Calculated properties

compound	space group	system	functional	remark	result	experiment
B2 NiTi	Pm-3m	at 16 GPa	DFT-PBEsol	doubtful: two programs disagree under PBEsol	n at 589 nm 2.129	-
ErFeC2	Amm2	-	PBEsol+DMFT	4f levels left out	calculated band-gap energy 0.00 eV	-
CoNiPd2	P-6m2	-	DFT-r2SCAN	-	density of electronic states g(E) within roughly 0.2 eV on either side of the Fermi level 1.016 states/eV per atom; spin polarization near the Fermi level -74.19 %; largest atomic spin magnetic moment 2.108 μB	-
GaAl3P2Sb2	Amm2	-1% uniaxial strain along [001]	DFT-r2SCAN	-	conduction-band effective mass 0.19 m_e	-
Ba2CoZnO2S2	P3m1	-	DFT-HSE06	-	strong-absorption edge at α = 10 × 10⁴ cm⁻¹ 3.923 eV; reflectance (589 nm) 12.89 %; n at 589 nm 2.120; k (589 nm) 0.000; n at 193 nm 2.514; k (193 nm) 0.927	-
AgCuSeO4	I-4	-	DFT-r2SCAN	-	average volume per atom 14.2 Å³/atom	-
MnPtNi2	P4/mmm	-	PBEsol+SOC	doubtful	net magnetization 1.15 μB per atom	-
PtS2 (platinum(IV) sulfide)	P63mc	-	r²SCAN+rVV10	-	B0 51 GPa	-
HfTiCoSi2	I-4m2	-	PBEsol+DMFT	-	maximum PM-phase persistent d-shell moment 0.444 μB; highest instantaneous on-site magnetic moment of the d electrons 1.648 μB; quasiparticle mass enhancement factor m*/mb 1.386	-
Rb2SrCaAsP	Pm	+3% uniaxial strain along [100], other dimensions held	DFT-PBEsol	-	conduction-band effective mass 0.23 m_e	-
Sn2Si4C5Ge	Pmm2	at 10 GPa	r²SCAN+SOC	-	density of electronic states g(E) within roughly 0.4 eV on either side of the Fermi level 0.077 states/eV per atom	-
CsHfCl3	P63/mmc	-	MACE-MPA-0 (machine-learned potential)	without LO-TO splitting	maximum zone-center phonon frequency (no LO-TO splitting) 235 cm-1	-
Fe11Si	Cmmm	-	SevenNet-0 (machine-learned potential)	-	average volume per atom 11.6 Å³/atom	-
ZrTiIr6	Fm-3m	-	DFT-HSE06	-	calculated band-gap energy 0.00 eV	-
Mg5HgSSe5	R3	-	DFT-PBEsol	-	calculated band-gap energy 1.77 eV	-
Fe2AgGa3	P4/mmm	spins alternating (100) planes	PBEsol+SOC	-	net magnetization 0.00 μB per atom	-
MgAg2HfSe4	I-4	-	BEEF-vdW	without LO-TO splitting	maximum zone-center phonon frequency (no LO-TO splitting) 252 cm-1	-
GaB5P6	P3m1	-	SevenNet-l3i5 (machine-learned potential)	-	C44 53.66 GPa; polycrystalline Poisson's ratio ν (Hill average) 0.301; Vickers hardness HV from an empirical formula 9.243 GPa; polycrystalline longitudinal sound velocity 8.012 km s⁻¹; transverse wave speed cT in a polycrystalline solid 4.274 km s⁻¹; Debye temperature ΘD from the average sound velocity 607.9 K	-
Cs2PtF5	P4/mmm	-	r²SCAN+rVV10	doubtful: it includes the strain energy of another functional's geometry	formation enthalpy -2.34 eV/atom	-
AgSn2Bi	P21/m	-	OFR2	-	density of electronic states g(E) within roughly 0.2 eV on either side of the Fermi level 0.451 states/eV per atom	-
RuCoAg2Al6	P3m1	on the lattice of RuCoCu2Al6	DFT-PBEsol	-	B0 183 GPa	-
C14H14N4O4	P-1	-	HSE06+D3	-	average volume per atom 9.4 Å³/atom	volume 9.93 Å³/atom (298 K, diffraction)
BaCaMn8As4	P2/m	-	HSE12	-	calculated band-gap energy 0.00 eV	-
Mg3Cd2HgSe6	P3m1	at 8 GPa	TASK	-	conduction-band effective mass 0.22 m_e	-